Computed values

ordered AgAlS$_{1.5}$Te$_{0.5}$ (C2), +1.6% [001] uniaxial strain; DFT (PBEsol); conduction-band effective mass: 0.19 mₑ
ZnInPSe (R3m); DFT (r2SCAN); conduction-band effective mass: 0.11 mₑ
Mo$_2$IrO$_6$ (P$\bar{3}$m1), P = 7.5 GPa; PBEsol+DMFT (remark: not the ground state); computed band gap: 0.00 eV
C$_6$H$_{11}$F$_6$N$_2$P (P2$_1$/c), P = 2 GPa; r²SCAN+D3(BJ); volume per atom: 8.3 Å³ per atom; vs observed: C6H11F6N2P (P21/c) at ambient pressure: volume 9.88 Å³/atom (173 K, diffraction)